La3Sb2Se (P-3m1) by SCAN => volume per atom 32.6 Å³/atom
GaBrI2 (C2/m, #12), P = 3 GPa by HISS+SOC => calculated direct gap Eg,dir 3.445 eV
TiRuCuSn (I-4m2, #119) by PET-OMAD-S (machine-learned potential) => C44 54.02 GPa, VRH Poisson's ratio 0.395, longitudinal wave speed cL in a polycrystal 4.881 km s⁻¹, polycrystalline transverse sound velocity 2.034 km s⁻¹, θD from the mean sound velocity 277.8 K
Ba3Sc3Ge2SbO14 (P321) by r²SCAN => calculated direct gap Eg,dir 4.227 eV
LaHf2CoIr (Cmcm, #63) by r2SCAN+rVV10 => mean density of states in a window of roughly ±0.2 eV centred on EF 0.780 states/eV per atom
SiC (Imm2, #44), -1.5% equibiaxial strain in (001) by r²SCAN (remark: without LO-TO splitting) => highest optical phonon frequency at Γ 924 cm^-1; vs measured: unstrained SiC (3C (zinc blende), F-43m): highest zone-centre phonon 797.5 cm⁻¹ (292 K, FTIR reflectance)
Ba3Sr3O2Se4 (C2, #5) by PBEsol => calculated direct gap Eg,dir 2.002 eV
MgSeO4 (Pmn21, #31) by PET-OMat-S (machine-learned potential) => lowest q = 0 optical phonon frequency ν_opt (minus sign if imaginary) 111.9 cm^-1, directionally averaged lattice thermal conductivity κL at room temperature 3.460 W/m·K, Tr(κL)/3 at room temperature with zero isotopic mass variance 3.486 W/m·K